DFT results

| Crystal | Symmetry | Method | Atomic volume [Å3/atom] | lab value |
|---|---|---|---|---|
| Ti3SiC2 | P63/mmc | r2SCAN | 12.0 | volume = 11.96 Å³/atom (diffraction) |